Calculated properties

Task: estimate the BLYP result for tetragonal Ta2ZrHfGe2 (I4mm) (remark: doubtful: it includes the strain energy of another functional's geometry).
Answer: ΔE_f -0.45 eV atom⁻¹

Q: What does optB88-vdW give for cubic CuLa2Si (Fm-3m)?
A: The ΔE_f is -0.42 eV atom⁻¹.

Task: estimate the DFT (PBEsol) result for trigonal Ga2ZnCu2Mg (P-3m1) (remark: without LO-TO splitting).
Answer: highest-frequency Γ mode without LO–TO splitting 262 cm^-1

Q: What does MACE-MPA-0+D3(BJ) (machine-learned potential) give for LiNbOsPb (F-43m) (on the lattice of LiNbOsSn) (remark: without LO-TO splitting)?
A: The highest-frequency Γ mode without LO–TO splitting is 418 cm^-1.

Q: What does r2SCAN meta-GGA give for tetragonal ordered SrSe0.75Te0.25 (I4/mmm) (with the lattice vectors of Ba4Se3Te)?
A: The mean nearest-neighbour distance is 3.326 Å and the mean distance between the strontium site and the 6 closest atoms is 3.381 Å.

Task: estimate the r2SCAN meta-GGA result for Ca2CuO3 (Immm).
Answer: cell parameter a 3.248 Å, length of lattice vector b 3.784 Å, lattice constant c 12.10 Å, ρ 4.281 g/cc, mean nearest-neighbour distance 2.046 Å and shortest center-to-vertex distance in the Cu coordination polyhedron 1.892 Å
In the lab, it shows a = 3.259, b = 3.779, c = 12.239 Å (diffraction, on the paper's own axes) and a density of 4.28 g/cm³ (single crystal, directly measured density).

Q: What does r2SCAN meta-GGA give for orthorhombic PdZrSi (Pnma)?
A: The V/N is 16.4 Å³/atom.

Q: What does DFT (PBEsol) give for rhombohedral Al6CuZnBa2 (R-3m) (remark: without LO-TO splitting)?
A: The highest-frequency Γ mode without LO–TO splitting is 381 cm^-1.

Task: estimate the mBJ result for orthorhombic CuSrH3 (Cmc21).
Answer: conduction-band effective mass 0.67 mₑ

Q: What does HSE06+BSE give for orthorhombic yttrium oxide fluoride (YOF) (Pnma)?
A: The binding energy E_bind of the lowest momentum-direct exciton is 0.857 eV, the energy of the first bright exciton is 6.550 eV and the refractive index at λ = 589 nm from the Bethe–Salpeter equation is 1.867.
When YOF (orthorhombic) is measured, the refractive index is 1.76 (at 589 nm).

Task: estimate the r²SCAN+rVV10 result for orthorhombic germanium monoselenide (GeSe) (Cmcm).
Answer: ρ 4.797 g/cc, mean nearest-neighbour distance 2.380 Å, cell parameter a 3.616 Å, length of lattice vector b 13.93 Å, lattice constant c 4.168 Å and mean distance between the selenium site and the 2 closest atoms 2.380 Å
In experiments on GeSe (Pnma), the density is 5.6 g/cm³.

Task: estimate the HISS result for L12 TaIr3 (Pm-3m) (remark: without LO-TO splitting).
Answer: highest-frequency Γ mode without LO–TO splitting 199 cm^-1

Task: estimate the DFT (PBEsol) result for V2In (I4/mmm) (+1.5% uniaxial strain along [001]) (remark: doubtful).
Answer: c-axis Drude plasma frequency 2.033 eV

Q: What does r2SCAN meta-GGA give for orthorhombic InKS (Pnma)?
A: The ΔE_f is -0.73 eV atom⁻¹.

Task: estimate the r²SCAN+rVV10 result for Sn3O4 (P21/c) (remark: without LO-TO splitting).
Answer: highest-frequency Γ mode without LO–TO splitting 722 cm^-1
When Sn3O4 (monoclinic, P21/c) is measured, the highest zone-centre phonon is 700 cm⁻¹ (film, 295 K, Raman).

Task: estimate the DFT (PBEsol) result for double perovskite MoMgBa2O6 (remark: without LO-TO splitting).
Answer: highest-frequency Γ mode without LO–TO splitting 776 cm^-1
When MoMgBa2O6 (Fm-3m) is measured, the highest zone-centre phonon is 779 cm⁻¹ (powder, Raman).